We ran DFT (PBE) on hcp Y (P63/mmc) and found that its resistivity times mean free path, ρλ (along c) is 6.162 10⁻¹⁶ Ω m², its shear modulus (Hill average) is 25.67 GPa, its Young's modulus (Hill average) is 63.94 GPa, its elastic constant C11 is 76.66 GPa, its elastic constant C12 is 25.97 GPa and its elastic constant C13 is 22.84 GPa. When Y (P63/mmc) is measured, the shear modulus is 26.73 GPa, the Young's modulus is 63.2 GPa (single crystal, Hill average of measured single-crystal constants), the C11 is 77.9 GPa (hcp, single crystal, 300 K), the C12 is 29.3 GPa (hexagonal, single crystal, 75 K) and the C13 is 21 GPa (hcp, single crystal, 350 K). When trigonal VNbCN (P3m1) is calculated with DFT (r2SCAN), the formation energy is -0.85 eV per atom. We ran DFT (PBEsol) on tetragonal Al4AsBi3 (P-4m2) and found that its volume is 29.5 Å³ per atom. When InBN2 (P-4m2) (+0.5% biaxial strain in the (110) plane) is calculated with GW (G₀W₀@PBE), the calculated smallest direct gap is 1.506 eV.